Computed values

crystal & space group & case & theory & remark & magnetic moment [μB/atom] & experiment \\
\hline
Mn2Fe2Co & Cm & +1.2% biaxial strain in the (001) plane & optB88-vdW & doubtful & 0.33 & - \\
WCo₂ & I4/mmm & - & DFT-PBEsol & doubtful & 0.07 & - \\
CoPt₂Ni & P3m1 & - & LAK & - & 0.89 & - \\
MnCr₂Se₄ & C2/m & - & DFT-PBEsol & - & 0.16 & - \\
Cr2Mn2Sb2O9 & P-3c1 & - & DFT-r2SCAN & - & 0.94 & - \\
Nb2WMoO8 & C2/m & +2.4% biaxial strain in the (100) plane & RPBE+U & - & 0.12 & - \\
Ti₄Ru₅Ni & P4/mmm & biaxial ε_∥ = -1%, (110) plane & DFT-PBEsol & - & 0.12 & - \\
EuAu₃ & Fm3̄m & - & DFT (LDA) & - & 1.67 & - \\
MnBr₂ & P3̄m1 & - & LDA (VWN) & not the ground state & 1.67 & - \\
PdNi3 & Cmmm & +1% uniaxial strain along [001] & DFT-PBE & - & 0.59 & unstrained Ni0.75Pd0.25 (alloy, Fm-3m): saturation moment per atom = 0.59 μB \\
TaReS₄ & P6̄m2 & - & PBE+D3(BJ) & - & 0.04 & - \\
Sr2ZrRuO6 & I4/m & +1.5% uniaxial strain along [100] & DFT-PBE & - & 0.20 & - \\
Sr₂LaRuO₆ & R3̄ & biaxial ε_∥ = +1.5%, (112̄0) plane & DFT-PBE & - & 0.30 & - \\
CoO & I-4m2 & - & PBE+U & - & 0.00 & - \\
CaNi₃Mn₄O₁₂ & Im3̄ & - & DFT-r2SCAN & - & 0.30 & - \\
Ir₂CoPtAl₄ & Cmmm & - & r2SCAN+rVV10 & - & 0.15 & - \\